Calculated properties

Q: What does r²SCAN give for CaScZrIr₂ intermetallic in #119?
A: The volume is 22.0 Å³ per atom.

Task: estimate the r²SCAN result for phenacite-type trigermanium tetranitride.
Answer: r2SCAN gap without the coupling 2.67 eV

Q: What does r²SCAN give for Rb₃AsO₃ in #198?
A: The field gradient Vzz (As) is -20.9 ×10²¹ V/m², the field gradient's asymmetry (As) is 0.00, the quadrupole coupling size (As) is 157 MHz, the highest NQR line (As) is 78.5 MHz, the field gradient Vzz (O) is 9.48 ×10²¹ V/m² and the field gradient's asymmetry (O) is 0.10.

Task: estimate the r²SCAN result for Sr2AuSn in P21/m.
Answer: mean Bader basin volume (Sr) 22.2 Å³, mean Bader basin volume (Au) 40.1 Å³ and mean Bader basin volume (Sn) 45.2 Å³

Q: What does r²SCAN give for CuZnSi2O6 in C2/c?
A: The electron mass (at 7° from a) is 11 m_e and the electron mass (along b) is 11 m_e.

Task: estimate the r2SCAN+rVV10 result for K₈As₂Te in #71.
Answer: mean electron mass 0.22 electron masses

Task: estimate the r²SCAN result for tungsten silicide (WSi) in #198.
Answer: mean Bader charge (W) 0.26 e and mean Bader charge (Si) -0.26 e

Task: estimate the r2SCAN+U result for potassium copper tin fluoride (KCu₂SnF₈) in #2.
Answer: sizes of spin moments (with spin-orbit coupling, Cu) 0.41 μB and net spin moment (with spin-orbit coupling) 0.99 μB per formula unit

Measurements on RbVBr3 (P63/mmc) find a volume of 29.85 Å³/atom (diffraction).
Task: estimate the r2SCAN+U+rVV10 result for RbVBr3 in P-3c1.
Answer: volume 29.6 Å³ per atom

Q: What does r2SCAN+rVV10 give for C₁₈H₁₀Cl₂ in #2?
A: The mean Bader basin volume (C) is 10.2 Å³, the mean Bader basin volume (H) is 6.5 Å³ and the mean Bader basin volume (Cl) is 28.1 Å³.

Q: What does r2SCAN+rVV10 give for strontium silver antimonide (Sr₃Ag₂Sb₃) in #63?
A: The electrons per atom (filled shells, Ag 4d) is 9.9, the band centre from the Fermi level (filled shells, Ag 4d) is -5.08 eV, the electrons per atom (filled shells, Sb 5s) is 1.8, the band centre from the Fermi level (filled shells, Sb 5s) is -9.30 eV, the electrons per atom (filled shells, Sb 5p) is 4.5 and the band centre from the Fermi level (filled shells, Sb 5p) is -2.30 eV.

Task: estimate the r²SCAN result for MgPt₂Al₂ intermetallic in #59.
Answer: resistivity times mean free path along worst axis 15.5 ×10⁻¹⁶ Ω m²

Q: What does r²SCAN give for HfPdAu intermetallic in #12?
A: The permittivity at 633 nm (ε1) is 11 and the permittivity at 633 nm (ε2) is 8.4.

Task: estimate the r²SCAN result for lanthanum ruthenium aluminum germanide (La₃RuAl₃Ge₂) in #189.
Answer: energy of formation -0.77 eV per atom

Q: What does r²SCAN give for Pd₂InBi intermetallic in #57?
A: The colour CIELAB (L*) is 84, the colour CIELAB (a*) is 1, the colour CIELAB (b*) is 6 and the colour CIELAB (C*) is 6.

Task: estimate the HSE06 result for yttrium copper sulfide (YCuS₂) in #156.
Answer: calculated band gap 2.35 eV

Q: What does r²SCAN give for FeNi₄Pt intermetallic in #65?
A: The field gradient Vzz (Fe) is 1.75 ×10²¹ V/m² and the field gradient's asymmetry (Fe) is 0.15.

Q: What does r2SCAN+rVV10 give for ZrGa₂I₄Br₂ in #12?
A: The mean Bader basin volume (Ga) is 28.8 Å³, the mean Bader basin volume (Zr) is 13.7 Å³, the mean Bader basin volume (I) is 45.8 Å³ and the mean Bader basin volume (Br) is 37.9 Å³.

Q: What does r²SCAN give for titanium vanadium selenide (Ti₃VSe₆) in #148?
A: The energy of formation is -1.30 eV per atom.

Q: What does r²SCAN give for lithium copper phosphide (Li₅Cu₄P₆) in #71?
A: The energy of formation is -0.52 eV per atom.

Task: estimate the r2SCAN+rVV10 result for Y6BiSb2Se3 in C2/m.
Answer: absorption of a small sphere in water (400 to 700 nm) 13 μm²/μm³ and absorption of a small sphere in water (700 to 1350 nm) 16 μm²/μm³

Task: estimate the r²SCAN result for LaAuIn₄ intermetallic in #63.
Answer: mean Bader charge (La) 1.40 e, mean Bader charge (Au) -1.23 e and mean Bader charge (In) -0.04 e

Q: What does r²SCAN give for holmium nickel silicide (HoNi₁₀Si₂) in #129?
A: The mean Bader charge (Ho) is 1.66 e, the mean Bader charge (Ni) is -0.24 e and the mean Bader charge (Si) is 0.38 e.

Q: What does r²SCAN give for ScAgAu₂Al₂ intermetallic in #164?
A: The absorption of a small sphere in water (400 to 700 nm) is 20 μm²/μm³ and the absorption of a small sphere in water (700 to 1350 nm) is 5.2 μm²/μm³.

Q: What does r²SCAN give for La₂Cu₃Sn intermetallic in #69?
A: The states at the Fermi level per eV per atom of its element (La 5d) is 1.10, the states at the Fermi level per eV per atom of its element (La 4f) is 0.095, the states at the Fermi level per eV per atom of its element (Cu 3d) is 0.11, the states at the Fermi level per eV per atom of its element (Sn 5s) is 0.023 and the states at the Fermi level per eV per atom of its element (Sn 5p) is 0.55.

Task: estimate the r²SCAN result for Ca₈Pd₂Pt intermetallic in #8.
Answer: electrons per atom (filled shells, Pd 4d) 9.7, band centre from the Fermi level (filled shells, Pd 4d) -2.98 eV, electrons per atom (filled shells, Pt 5d) 9.5 and band centre from the Fermi level (filled shells, Pt 5d) -3.15 eV

Task: estimate the r²SCAN result for CaMg₃Zn₈ intermetallic in #160.
Answer: volume 17.0 Å³ per atom

Task: estimate the r²SCAN result for NaBa₅Pd₂ intermetallic in #71.
Answer: mean Bader charge (Na) -0.28 e, mean Bader charge (Ba) 0.78 e and mean Bader charge (Pd) -1.82 e

Q: What does r²SCAN give for Ca₃Pd₈Zn intermetallic in #160?
A: The nearest neighbours (Pd–Pd) is 2.64 Å, the nearest neighbours (Pd–Zn) is 2.83 Å and the nearest neighbours (Ca–Pd) is 3.01 Å.

Task: estimate the r²SCAN result for Zr₂Ir₃Al intermetallic in #194.
Answer: electrons per atom (filled shells, Zr 4d) 3.0, band centre from the Fermi level (filled shells, Zr 4d) -2.88 eV, electrons per atom (filled shells, Ir 5d) 8.0, band centre from the Fermi level (filled shells, Ir 5d) -3.39 eV, electrons per atom (filled shells, Al 3p) 2.3 and band centre from the Fermi level (filled shells, Al 3p) -4.12 eV

Task: estimate the r²SCAN result for Na3Sc3TiS8 in R-3m.
Answer: nearest neighbours (Ti–S) 2.47 Å, nearest neighbours (Sc–S) 2.58 Å and nearest neighbours (Na–S) 2.84 Å

Q: What does r2SCAN+U give for CoCu₂B₂O₆ in #14?
A: The net moment is 0.00 μB per atom.